Simulation summary

Pd (Fm-3m) was studied in PBEsol+DMFT, where its maximum long-time d-shell magnetic moment in the paramagnetic phase equals 0.131 Bohr magnetons, its max. d-shell μ_inst equals 0.735 Bohr magnetons and its mass enhancement factor equals 1.287. I4 In1 K3 (I4/mmm, #139) was studied in SevenNet-0 (machine-learned potential), where its average volume per atom equals 47 Å³ per atom. B2 Ba1 Ge1 O6 (R3̄, #148) (under uniaxial strain of -1.5% in the [0001] direction) was studied in r2SCAN+D3(BJ) (remark: without LO-TO splitting), where its ω_max(Γ) equals 1247 cm-1. Within M11, Cu2ZnSiS2Te2 (Fmm2) is found to have a computed E_gap of 5.6 eV. stannite-type Cu₂ZnSnSe₄ (+1% biaxial strain parallel to (110)) was studied in PET-OMAD-S (machine-learned potential) (remark: without LO-TO splitting), where its ω_max(Γ) equals 219 cm-1. When unstrained Cu2ZnSnSe4 (I-4) is measured, the highest zone-centre phonon is 236 cm⁻¹ (powder, Raman). Within BLYP, RuCuP (F-43m) is found to have a bulk modulus of 149 GPa. Within PBEsol, Ca1 Cu2 Ge1 Ti1 (I4̄m2, #119) (cell parameters taken from CaTiIr₂Ge) is found to have a computed E_gap of 0.0 eV. Within r²SCAN, Cd3ZnO4 (Pm) (+5.4% shear strain between [001] and [010]) is found to have an average nearest-neighbor distance of 2.078 Å, a shortest O–neighbor distance in the first coordination shell of 1.958 Å and a longest O–X distance (X = first-shell neighbor) of 2.233 Å.